Lattice constant a: theory against experiment

### cubic BaSnO3 (Pm-3m)
| source | value | notes |
|---|---|---|
| r2SCAN meta-GGA | 4.135 Å | calculated |
| DFT (PBE) | 4.181 Å | calculated |
| HSE06 hybrid DFT | 4.121 Å | calculated |
| DFT-LDA | 4.089 Å | calculated |
| r2SCAN+D3 | 4.119 Å | calculated |
| lab | 4.116 Å | cubic |

### SrCuSb (P63/mmc)
| source | value | notes |
|---|---|---|
| r2SCAN meta-GGA | 4.514 Å | calculated |
| DFT (PBEsol) | 4.465 Å | calculated |
| lab | 4.52 Å | single crystal, single-crystal X-ray photographs |
| lab | 4.527 Å | powder, X-ray diffraction |

### Pr2NBi (P4/nmm)
| source | value | notes |
|---|---|---|
| DFT (PBEsol) | 4.619 Å | calculated |
| lab | 4.718 Å | - |

### L21 NbCo2Ga
| source | value | notes |
|---|---|---|
| r2SCAN meta-GGA | 5.924 Å | calculated |
| DFT (PBEsol) | 5.878 Å | calculated |
| lab | 5.95 Å | - |
| lab | 5.954 Å | Cu2MnAl type |